Formula  Space group  System  Theory  Remark  Result  observed
Sn₂Pt₂Se₇S  -  two-dimensional (2D) nanosheet  DFT (LDA)  doubtful: the reference from which the result counts may be unsound  ionization potential 5.54 eV  -
AlB₃P₄  -  two-dimensional (2D) nanosheet  DFT (PBEsol)  -  EA 3.88 eV  -
CuO (copper monoxide)  P4₂/mmc, no. 131  -  PET-MAD-S 1.6 (machine-learned potential)  -  mean atomic volume 10.7 A^3/atom  CuO (C2/c): volume 10.13 Å³/atom (diffraction)
Cu3Au-type TiZn₃  -  -  RPBE  doubtful: the average over energy may be far from the value at the Fermi level itself, and can even change the other way  N(E) within ~0.4 eV of E_F 0.695 states/eV per atom  -
HfZr₃  P6̄m2, no. 187  (112̄0) facet, 6.4 Å slab  DFT (PBE)  -  vacuum work function 3.31 eV  -
TiSiO₄ (titanium orthosilicate)  Cmmm, no. 65  (100) facet, 15.6 Å slab  DFT (PBEsol)  -  surface energy σ 0.86 J/m2  -
SnSi4C5  R3m  N substituting for C (site 4 of 5), 1 in 15  DFT (PBE)  -  a 3.186 Å; unit-cell parameter c 39.33 Å; average distance from the impurity site to the 4 nearest atoms 1.951 Å; volume change per atom -0.689 %  -
Sn₇Si  P4̄3m, no. 215  neutral V(Si) center, 32-atom simulation cell, Sn-rich chemical potentials  DFT (LDA)  -  formation energy E_f 0.98 eV  -
Cd4S3Se  P3m1  (11-20) surface, 10.6 Å film  HSE06@PBE  -  ionization potential 6.53 eV  -
ZrHf₃O₈  Cmmm, no. 65  (100) facet, 6.8 Å slab  DFT (PBEsol)  -  EA 3.51 eV  -
Ga₄AlSbAs₄  Cm, no. 8  -  DFT (r2SCAN)  -  mean atomic volume 23.9 A^3/atom  -
rocksalt strontium monosulfide  -  (001) facet, 9.0 Å slab  PBE+D3(BJ)  -  surface energy σ 0.59 J/m2  -